Computed values

Task: estimate the GGA-PBE result for V3PdHg8 [P4/mmm, no. 123].
Answer: E_form 0.3 eV atom⁻¹

Task: estimate the GGA-PBEsol result for VAlO3 [R3c] (spins ferromagnetic) (remark: doubtful: it includes the strain energy of another functional's geometry).
Answer: E_form -2.6 eV atom⁻¹

Task: estimate the MACE-MPA-0 (machine-learned potential) result for HfSnTe4 [Imma, no. 74].
Answer: E_form -0.5 eV atom⁻¹

Task: estimate the r²SCAN result for SnGe5C2 [P3m1] (remark: doubtful: it includes the strain energy of another functional's geometry).
Answer: E_form 0.5 eV atom⁻¹

Task: estimate the GGA-PBEsol result for GeBi2Se2Te2 [I-4m2].
Answer: E_form -0.1 eV atom⁻¹

Task: estimate the GGA-PBEsol result for MnFePd6 [P4/mmm, no. 123].
Answer: E_form -0.1 eV atom⁻¹

Q: What does GGA-PBEsol give for Nb4VC2N3 [P-6m2, no. 187]?
A: The E_form is -0.9 eV atom⁻¹.

Q: What does PET-OMat-S (machine-learned potential) give for ordered Si0.5Sn0.5 [Cm, no. 8]?
A: The E_form is 0.1 eV atom⁻¹.

Q: What does LDA give for Ti2GeO2 [I-4m2, no. 119]?
A: The E_form is -1.8 eV atom⁻¹.

Task: estimate the r²SCAN result for FeCu [P4/mmm, no. 123] (remark: doubtful: it includes the strain energy of another functional's geometry).
Answer: E_form 0.1 eV atom⁻¹
Experiment gives FeCu (alloy, Fm-3m) a formation enthalpy of 25.99 kJ/mol (DSC heat of decomposition into Fe and Cu).

Q: What does TPSS give for ZnB4In [Pmmm] (remark: doubtful: it includes the strain energy of another functional's geometry)?
A: The E_form is 0.4 eV atom⁻¹.

Task: estimate the GGA-PBE result for CaZnGeSe3 [P-6].
Answer: E_form -0.6 eV atom⁻¹